Computed values

According to PBE, the (110) facet of rock-salt KF (11.3-Å-thick slab) has a computed direct band gap of 4.861 eV. Experimentally, bulk KF (Fm-3m) has a band gap of 10.9 eV. At the optB88-vdW level, the (001) surface of Ta2C [Fd-3m] (4.4 Å film) (remark: doubtful: it includes the strain energy of another functional's geometry) shows a surface energy σ of 2.6 J/m2. According to SevenNet-0 (machine-learned potential), CoCu3 [Pm-3m] has a shear modulus (VRH average) of 44.89 GPa, an E_VRH of 122.9 GPa, a C11 of 197.0 GPa, a C12 of 136.7 GPa, a C44 of 58.65 GPa and a Poisson's ratio (Voigt–Reuss–Hill average) of 0.369. At the PBEsol level, neutral V_Pd (10-fold site) in Pd6AlBBi [P-6] (supercell size: 27 atoms, reference: pure elements) shows an energy of formation of 1.5 eV. According to PBE, the (111) surface of Li3As [Pm-3m] (6.8 Å film) has a computed band gap of 0.0 eV. At the PBE level, HfTiO4 [C2/m] shows a cell length a of 12.73 Å, a cell length b of 3.881 Å and a length of lattice vector c of 6.848 Å. According to r²SCAN, the (001) surface of orthorhombic PtSi [Pnma] (5.9 Å film) has a work function Φ of 4.8 eV. In experiments on PtSi (Pnma), the work function is 5.4 eV (approximate mid-value of reported values). At the PBE level, Zn2CdSSe2 [P1] shows a harmonic mean of the directional hole effective masses of 0.283 m_0. According to HSE06@PBE, a neutral S vacancy (site 1 of 2) in InS [R3m] (28-atom cell) has a computed widest DOS gap near the Fermi level E_F of 1.499 eV and a computed energy gap between occupied and unoccupied states of 1.499 eV. Experiment gives undoped InS (Pnnm) a band gap of 1.9 eV (single crystal, 300 K, optical measurements). According to PBEsol, Ga3PAsSb [Imm2] has a cell length a of 4.057 Å, a cell length b of 4.058 Å and a length of lattice vector c of 17.20 Å. At the PBE+D3(BJ) level, Si2CGe [P-4m2] shows a mean density of states in a window of roughly ±0.4 eV centred on E_F of 0.196 states/eV per atom. At the LDA level, a neutral Si-on-Mg antisite (site 1 of 2) in Mg4GeSiO8 [P3m1] (28-atom cell, from the pure elements) (remark: doubtful: it includes the strain energy of another functional's geometry) shows an energy of formation of 4.9 eV.